DFT results

GGA-PBEsol gives ilmenite-type calcium metastannate (temperature: 300, grain: 20) a c-axis lattice thermal conductivity at 300 K (BTE, PBEsol) of 8.44 W/(m·K). Experiment gives CaSnO3 (Pnma) a thermal conductivity of 0.0333 W/(cm K), or 3.33 W/(m K) (ceramic, 338.6 K, sample density 5.08 g/cm3, water absorption 0.57%, longitudinal heat flow).

r²SCAN predicts that hexagonal Dy6TlSi2 in #189 (remark: 4f moments left out) has a magnetic moment per atom of 0.55 μB/atom.

Boltzmann equation in r²SCAN gives monoclinic Ga2AlAsSe3 in #8 an off-diagonal share of the lattice thermal conductivity at 300 K from r2SCAN Boltzmann transport of 0.00 %, a lattice thermal conductivity anisotropy κ_max/κ_min at 300 K (r2SCAN) of 2.39, a lattice thermal conductivity along the least conductive direction at 300 K (r2SCAN) of 6.29 W/(m·K), a mean relative phonon linewidth at 300 K (r2SCAN) of 0.7 % and a Tr(κL)/3 at 300 K from DFT (r2SCAN) and the Boltzmann transport equation of 9.87 W/(m·K).

DD-RSH-CAM predicts that rhombohedral Al2(CN2)3 in #167 has a computed difference between the lowest direct and fundamental band gaps (E_dir − Eg) in DD-RSH-CAM of 0.03 eV.

r²SCAN gives orthorhombic Pd8InGe2 in #71 a magnetic moment per atom of 0.00 μB/atom.

r²SCAN predicts that trigonal GeSi3O8 in #154 has a phonon mean-free-path at a normalised accumulated thermal conductivity of 0.5 at 300 K (Peierls–Boltzmann equation, r²SCAN) of 59.9 nm, an isotropic average of the lattice thermal conductivity tensor at 300 K without isotopic disorder (phonon Boltzmann equation, r2SCAN meta-GGA) of 5.16 W/(m·K) and a 4-phonon to total scattering rate ratio for heat-carrying modes (phonon BTE, r2SCAN, 300 K) of 22.0 %.

HSE06 with spin-orbit coupling where it matters, averaged at 300 K, over all directions gives InGaN2 in Pna21 a direction-averaged hole mass from HSE06 of 1.42 m₀.

r²SCAN gives tetragonal AgHg2AlTe4 in #82 a density ρ of 6.58 g/cm^3, an energy above the convex hull of competing phases of 6 meV atom⁻¹ and a cohesive energy of 2.37 eV per atom.

HSE06+D3 predicts that Ag2GeS3 in Cmc21 has an atomic volume of 21.5 Å³/atom. As measured, Ag2GeS3 (Cmc21) has a volume of 22.06 Å³/atom (diffraction).

HSE06 gives orthorhombic LiSrSb in #62 a computed Eg^dir of 1.15 eV.

r²SCAN gives tetragonal Ca2AlO3Br in #129 an atomic volume of 14.9 Å³/atom.

r²SCAN gives Zr5Si2Sb2 in Cmce a bulk modulus K of 119 GPa.

r²SCAN predicts that the (101) surface of monoclinic Ba3Sn2N2 in #11 has a work function of 2.23 eV.

r²SCAN gives the (151) surface of orthorhombic Y3Co2Ge7 in #65 (no spin) an E_surf of 1.00 J m⁻².

r²SCAN gives the (010) surface of orthorhombic Mg4NiIn in #71 (no spin) an E_surf of 0.78 J m⁻².

r²SCAN+rVV10 predicts that rhombohedral Li12RhZn6 in #148 has an atomic volume of 16.1 Å³/atom.

r²SCAN+rVV10 gives monoclinic Cu2ScTe3 in #12 a phonon mean-free-path at a normalised accumulated thermal conductivity of 0.5 at 300 K (Peierls–Boltzmann equation, r²SCAN) of 45.3 nm, a 4-phonon to total scattering rate ratio for heat-carrying modes (phonon BTE, r2SCAN, 300 K) of 10.0 % and a ΔκL/κL from natural to isotopically pure composition (r2SCAN+vdW, 300 K) of 0.7 %.

r²SCAN+rVV10 gives orthorhombic Cu5As in #65 a computed energy gap of 0.00 eV.

r²SCAN predicts that orthorhombic ScNi4P3 in #62 has an atomic volume of 13.2 Å³/atom.

r²SCAN+rVV10 predicts that rhombohedral Li5InSn in #160 has a bulk modulus K of 30 GPa.

Boltzmann equation in r²SCAN predicts that orthorhombic BaMg2F6 in #62 (temperature: 300) has a directionally averaged lattice contribution to the thermal conductivity at 300 K (DFT, r2SCAN) of 2.77 W/(m·K), a smallest eigenvalue of the κL tensor at 300 K (r2SCAN-BTE) of 2.22 W/(m·K), a ratio of κL in the most conductive direction to that in the least conductive at 300 K (Boltzmann transport, r²SCAN) of 1.61, a mean phonon Γ/ω at 300 K (r2SCAN BTE) of 3.25 % and an off-diagonal share of the lattice thermal conductivity at 300 K from r2SCAN Boltzmann transport of 23.72 %.

r²SCAN gives orthorhombic Gd4O4Se3 in #38 a bulk modulus K of 92 GPa.

at 0 K, r²SCAN gives defect chalcopyrite HgAl2S4 a maximum clamped Pockels coefficient r^S of 5.28 pm/V, a largest clamped electro-optic figure of merit n³r/ε with ε along the field of 6.49 pm/V and a clamped Pockels figure of merit n³r maximised over direction of 63.7 pm/V.

r²SCAN predicts that the (111) surface of SrLaFeRuO6 in Pc has an E_surf of 1.28 J m⁻².